Formula & Symmetry & System & Theory & Result & expt. \\
\hline
monoclinic Ce₂AuP₂O & No. 12 & - & PBEsol & a-axis length 14.86 Å; lattice constant b 4.128 Å; unit-cell parameter c 9.685 Å; theoretical density 8.127 g/cm^3; mean nearest-neighbour (NN) spacing 2.324 Å; β (conventional cell) 130.2 deg & a = 15.152, b = 4.246, c = 9.992 Å (293 K, X-ray diffraction, on the paper's own axes) \\
Y3C2 & R-3m & (11-20) surface, 9.0 Å film & PBEsol & work function φ 2.70 eV & - \\
K3Ag3SbAs & R3m & - & vdW-DF3-opt2 & K$_{3}$Ag$_{3}$Sb$_{2}$–K$_{3}$Ag$_{3}$As$_{2}$ mixing energy (R-3m endmembers as reference) 3.712 meV per atom & - \\
AlPt$_{6}$Sc & P4/mmm & neutral Pt-on-Al antisite defect (PtAl), 32 atoms/cell & r2SCAN & near-Fermi-level density of states (DOS, window half-width ≈ 0.4 eV) 0.712 states/eV per atom & - \\
BiSr$_{2}$I & - & film, in (11-20) orientation,, around 10 Å in thickness, indices relative to the ordered structure's axes, outermost Bi exchanged for As & PBEsol & E$_{vac}$ − E$_{CBM}$ 2.43 eV & - \\
SnAg$_{2}$BeS$_{4}$(100) slab & I-42m & 10.5 Å thick film & HISS & calculated smallest direct gap 2.058 eV & - \\
GaCr$_{3}$Mn$_{2}$S$_{8}$ & R-3m & neutral Cr-on-Mn antisite defect (CrMn), 28 atoms/cell & HSE06 & net spin magnetic moment per cell 1 μB; maximum site-projected spin moment 4.347 μB & - \\
Sn$_{2}$Sr$_{3}$O$_{7}$ & Cmcm & - & r²SCAN+rVV10 & ΔH$_{f}$ -2.66 eV/atom & - \\